Calculated properties

tetragonal HgCdP4N8 (P-4) was studied in hybrid DFT (HSE06), where its calculated E_g^dir equals 4.41 eV.
trigonal La2Au7Sb3 (P321) was studied in DFT (PBE), where its enthalpy of formation equals -0.47 eV per atom.
FeVF6 (P4/mmm) was studied in r2SCAN+U, where its largest local moment equals 4.08 μ_B, its μ_0M_s equals 0.00 T and its ferromagnetic stabilization energy relative to the lowest competing magnetic order equals -82 meV per magnetic atom.
tetragonal Pt2SeBr2 (I-4m2) was studied in DFT (r2SCAN), where its volumetric mass density equals 8.22 g/cc, its E_hull (compound itself excluded from the hull) equals -12 meV/atom and its cohesive energy equals 3.68 eV per atom.
Within r2SCAN+rVV10, rhombohedral SnI2F2 (R3) is found to have a V/N of 29.4 Å³ per atom.
Within r2SCAN+U, olivine-type LiCoPO4 is found to have a volumetric mass density of 3.77 g/cc and an E_hull (compound itself excluded from the hull) of -4 meV/atom.
Within DFT (r2SCAN), monoclinic Cu2Hf3F15 (P2/m) is found to have a net magnetization of 0.05 μ_B/atom.
Within r2SCAN+rVV10, trigonal Gd2BrCl3 (P3m1) is found to have a V/N of 26.9 Å³ per atom.
Within r2SCAN+rVV10, Hg2PtBr6 (P-1) is found to have a volumetric mass density of 6.99 g/cc, an E_hull (compound itself excluded from the hull) of 74 meV/atom and a cohesive energy of 2.22 eV per atom.
When Cu2FeSiS4 (Pmn21) is measured, the ordered moment is 2.9 μB (for Fe, 2 K, neutron powder diffraction). wurtz-stannite Cu2FeSiS4 was studied in DFT (r2SCAN), where its largest local moment equals 3.21 μ_B, its μ_0M_s equals 0.00 T and its ferromagnetic stabilization energy relative to the lowest competing magnetic order equals -7 meV per magnetic atom.
Within DFT (r2SCAN), monoclinic Dy4Ni2InGe4 (C2/m) (remark: 4f moments left out) is found to have a net magnetization of 0.00 μ_B/atom.
trigonal Cs2AgFeBr6 (P-3m1) was studied in r2SCAN+rVV10, where its enthalpy of formation equals -1.23 eV per atom.
monoclinic Li3LaI6 (C2) was studied in r2SCAN+rVV10, where its net magnetization equals 0.00 μ_B/atom.
Within r2SCAN+rVV10, rhombohedral K3O(NO3) (R3m) is found to have a volumetric mass density of 2.37 g/cc, an E_hull (compound itself excluded from the hull) of 70 meV/atom and a cohesive energy of 3.52 eV per atom.
Within DFT (PBEsol), Tl2AgBSe4 (Pc) is found to have an enthalpy of formation of -0.18 eV per atom.
Within DFT (r2SCAN), tetragonal Cs2AsF5 (I4mm) is found to have a volumetric mass density of 3.99 g/cc, an E_hull (compound itself excluded from the hull) of 17 meV/atom and a cohesive energy of 3.75 eV per atom.